DFT results

Crystal & Symmetry & Case & Method & Remark & Result & measured \\
\hline
Cs2TeBr4I2 & C2/m & - & DFT-r2SCAN & doubtful & electron band mass 0.39 m_0 & - \\
antiperovskite Mn3SnN & - & - & DFT-r2SCAN & - & lattice constant a 4.101 Å; crystal density 7.165 g/cm3; avg. NN distance rNN 2.220 Å; average distance from Mn to its 2 nearest neighbors 2.050 Å & a = 4.059 Å (295 K) \\
GaAlP2 & P2/m & - & PET-OMAD-S (machine-learned potential) & - & atomic volume 21 Å3/atom & - \\
monoclinic SrCdH2O2F2 & Pm & - & r²SCAN+D3(BJ)-ATM & - & calculated band gap Eg 3.8 eV & - \\
trigonal Cd3HgZn2Te6 & P3m1 & - & PET-OMat-S (machine-learned potential) & without LO-TO splitting & highest optical phonon frequency at Γ 175 cm-1 & - \\
h-zirconium ruthenium phosphide & P-62m & - & vdW-DF & doubtful: the average over energy may be far from the value at the Fermi level itself, and can even change the other way & N(E) within ~0.2 eV of EF 0.680 states/eV per atom & - \\
tetragonal BaO2 & I4/mmm & -1.5% uniaxial strain along [110] & PBEsol+D3(BJ) & - & atomic volume 16 Å3/atom & unstrained BaO2 (I4/mmm): volume 16.33 Å³/atom (diffraction) \\
cubic HfMnAuRh & F-43m & - & DFT-r2SCAN & - & N(E) within ~0.2 eV of EF 0.569 states/eV per atom; mean carrier speed at the Fermi energy 6.108 10⁵ m/s; spin polarization P close to the Fermi level -13.34 %; largest single-site spin moment (m_max) 4.287 Bohr magnetons & - \\
trigonal Al2B2P3As & P3m1 & shear strain of +1.5% between the [0001] and [11-20] directions & HISS & - & calculated direct band gap 1.446 eV; ΔE vs. the undeformed cell 0.619 meV per atom; shearing stress 0.818 GPa & - \\
tetragonal Zr2Tl & I4/mmm & - & MS1 & - & atomic volume 23 Å3/atom & - \\
triclinic YLu5WO12 & P1 & - & DFT-r2SCAN & doubtful & hole conductivity effective mass (directional harmonic mean) 2.198 m_0 & - \\
orthorhombic Cu2CdPbSe2Te2 & Fmm2 & pressurized to 2 GPa & DFT-PBEsol & - & atomic volume 27 Å3/atom & - \\
wurtzite MgSe & P63mc & -0.75% uniaxial strain along [11-20] & DFT-r2SCAN & - & lattice constant a 4.218 Å; cell length c 6.818 Å; crystal density 3.282 g/cm3; avg. NN distance rNN 2.567 Å; shortest Se–neighbor distance in the first coordination shell 2.567 Å; maximum distance from Se to its first-shell neighbors 2.576 Å & unstrained MgSe (hexagonal, P63mc): a = 4.145, c = 6.723 Å; unstrained MgSe (rock salt, Fm-3m): density 4.2 g/cm³ \\
trigonal Hf2Mo3VC6 & P3m1 & - & DFT-PBEsol & - & formation energy -0.4 eV atom⁻¹ & - \\
rhombohedral Lu2PbI2 & R-3m & -2.25% (0001) biaxial strain & HSE06+D3(BJ) & doubtful: the gap is so narrow that the bands may be crossed or inverted & calculated direct band gap 0.817 eV & - \\
orthorhombic CuSbTe & Pmn2_1 & - & AM05 & - & calculated band gap Eg 0.0 eV & - \\
orthorhombic BaCaCu4Si4N2 & Cmmm & - & PET-OMAD-S (machine-learned potential) & - & modulus of rigidity (Hill average) 40.52 GPa; polycrystalline Young's modulus (Hill) 107.3 GPa; maximum zone-centre vibrational frequency of the computational cell 994.0 cm-1; isotropic Poisson ratio (VRH) 0.325; longitudinal acoustic velocity (polycrystalline average) 5.518 km s⁻¹; S-wave velocity of the polycrystalline material 2.812 km s⁻¹ & - \\
cubic RhHf & Pm-3m & - & MS2 & - & calculated band gap Eg 0.0 eV & RhHf (phase not stated): band gap 0 eV (a metal, no gap) \\
NiAlSb & F-43m & - & PBEsol+DMFT & - & long-time d-shell moment in the paramagnet (maximum over sites) 0.039 Bohr magnetons; max. instantaneous d moment 0.943 Bohr magnetons; mass enhancement m*/m 1.099 & - \\
orthorhombic MgPtZn & Amm2 & - & PET-MAD-S 1.6 (machine-learned potential) & - & formation energy -0.6 eV atom⁻¹ & - \\
Ta2WMo & Fm-3m & - & PET-MAD-S 1.6 (machine-learned potential) & - & formation energy -0.1 eV atom⁻¹ & - \\
cubic NbRhCu4 & F-43m & - & HSE12 & - & N(E) within ~0.2 eV of EF 0.097 states/eV per atom & - \\
rhombohedral CsIrSe2 & R-3m & - & SevenNet-l3i5 (machine-learned potential) & - & bulk modulus B0 62 GPa & - \\
wurtzite InN & P63mc & -3% biaxial strain in the (10-10) plane & DFT-PBEsol & - & ΔE vs. the undeformed cell 19.21 meV per atom; ⟨σ∥⟩ (tension positive) -6.584 GPa & - \\
orthorhombic Ca3S2Se & Immm & - & r²SCAN+D3(BJ) & - & calculated band gap Eg 2.6 eV & - \\
tetragonal Sr2CaBN3 & P4/mmm & - & WC & - & calculated direct band gap 0.835 eV & - \\
Sc3HF2Br3I3 & Cm & - & B3LYP & - & calculated band gap Eg 3.3 eV & - \\
MnIr3 & P2/m & - & DFT-HSE06 & - & N(E) within ~0.4 eV of EF 0.602 states/eV per atom; largest single-site spin moment (m_max) 4.162 Bohr magnetons & - \\
cubic ZrFe4Au & F-43m & - & DFT-PBEsol & without LO-TO splitting & highest optical phonon frequency at Γ 319 cm-1 & - \\
3R-Ta2CS2 & R-3m & - & rVV10 & - & lowest ω_opt(Γ) (< 0 if imaginary) 106.6 cm-1 & - \\
NbW3 & P4/mmm & - & DFT-PBEsol & - & N(E) within ~0.2 eV of EF 0.379 states/eV per atom; mean carrier speed at the Fermi energy 8.031 10⁵ m/s; modulus of rigidity (Hill average) 129.9 GPa; polycrystalline Young's modulus (Hill) 338.9 GPa; C11 457.1 GPa; C12 223.3 GPa & - \\
tetragonal YZnAsO & P4/nmm & fixed YZnPO cell & GW (G0W0 from HSE06) & - & calculated band gap Eg 2.0 eV & unstrained YZnAsO (P4/nmm): band gap 1.9 eV (optical) \\